Computed values

We ran AM05 on orthorhombic MnCoPtNi intermetallic [#47] and found that its total magnetic moment per atom is 1.09 μ_B/atom.

When tetragonal UMn2Ge2 (uranium manganese germanide) [#139] is calculated with r²SCAN, the total magnetic moment per atom is 2.04 μ_B/atom. Measurements on UMn2Ge2 (I4/mmm) find a saturation moment per atom of 1.23 μB (single crystal, pulsed-field magnetisation along the easy c axis).

When tetragonal ordered Fe3Sn0.5Ge0.5 [#123] is calculated with LDA (VWN), the total magnetic moment per atom is 1.61 μ_B/atom.

We ran TPSS on tetragonal Hf3VO8 (hafnium vanadium oxide) [#115] and found that its total magnetic moment per atom is 0.08 μ_B/atom.